Computed values

compound & space group & case & functional & calculated energy band gap [eV] & expt. \\
\hline
TaMoSe3Te & Cm & sheet, 1 layer & HSE06+D3(BJ) & 0.52 & - \\
orthorhombic Cd5S4Te2Zn & No. 25 & - & DFT-HSE06 & 1.37 & - \\
tetragonal AlFeGa & No. 107 & - & DFT-HSE06 & 0.97 & - \\
rhombohedral Sb4Te3 (11-20) surface & No. 166 & 6.5 Å thin film & DFT-r2SCAN & 0.00 & - \\
Ta3TiV6Cu2 & R3m & - & DFT-HSE06 & 0.00 & - \\
orthorhombic Au2CsP (010) surface & No. 63 & 14.4 Å thin film & HSE12s & 1.63 & - \\
tetragonal MgSrZn (101) surface & No. 129 & 7.9 Å thin film & DFT (LDA) & 0.00 & - \\
PbSn3Se4 & Pm & - & GLLB-SC & 0.98 & - \\
tetragonal H4PdRb2 (100) surface & No. 136 & 8.7 Å thin film & HISS & 4.49 & - \\
Ti2ZnGe3 & Amm2 & - & BEEF-vdW & 0.00 & - \\
Ga2V2O7 & C2/m & (010) surface, 8.5 Å film & DFT-r2SCAN & 0.23 & - \\
monoclinic Si4Sr5 & No. 12 & - & DFT (LDA) & 0.00 & - \\
monoclinic P2Pd8Sb (100) surface & No. 12 & 7.1 Å thin film & HSEsol & 0.00 & - \\
hexagonal Ta & No. 194 & - & r2SCAN+D3(BJ)+SOC & 0.00 & Ta (phase not stated): band gap 0 eV (a metal, no gap) \\
tetragonal Fe3LaTa2 & No. 123 & - & optPBE-vdW & 0.00 & - \\
trigonal In2MgSc3 & No. 164 & - & HISS & 0.00 & - \\
tetragonal Fe7Ir (100) surface & No. 139 & 4.0 Å thin film & DFT-HSE06 & 0.00 & - \\
CaSnO3 & R-3 & (11-20) surface, 11.0 Å film & r2SCAN+rVV10 & 2.89 & bulk CaSnO3 (R-3): band gap 4.4 eV (powder, optical absorption) \\
InSb & P42/mnm & (110) surface, 8.4 Å film & DFT-r2SCAN & 0.00 & bulk InSb (cubic, F-43m): band gap 0.18 eV (300 K) \\
tetragonal Ni3Rh (100) surface & No. 139 & 3.5 Å thin film & HSEsol & 0.00 & - \\
monoclinic Cd3S2SeTe2Zn2 & No. 6 & - & WC & 0.39 & - \\
hexagonal AuLuSi (11-20) surface & No. 187 & 4.3 Å thin film & BEEF-vdW & 0.00 & - \\
tetragonal CaNRh (110) surface & No. 123 & 7.5 Å thin film & DFT-HSE06 & 0.00 & - \\
monoclinic MgO5TiZr & No. 12 & - & HSEsol & 4.59 & - \\
Ti4TaRu5 & P4/mmm & (110) surface, 8.7 Å film & r2SCAN+SOC & 0.00 & - \\
tetragonal Mg2Pd (101) surface & No. 140 & 8.4 Å thin film & MS-PBEl & 0.00 & - \\
Cs2CaI4 & I4/mmm & (100) surface, 6.0 Å film & HISS & 5.19 & - \\
rhombohedral Bi2PbPo4 & No. 166 & free-standing 2D crystal, 1-layer-thick film & HISS & 0.94 & - \\
Ir8Pd & I4/mmm & - & DFT (LDA) & 0.00 & - \\
monoclinic CrRu2 (100) surface & No. 12 & 18.5 Å thin film & DFT-HSE06 & 0.00 & - \\
Rh2Zn & I4/mmm & (001) surface, 5.5 Å film & PBEsol+DMFT & 0.00 & - \\
monoclinic Cd2Cs2Cu2S3Se & No. 8 & - & GW (G0W0@PBEsol) & 2.99 & - \\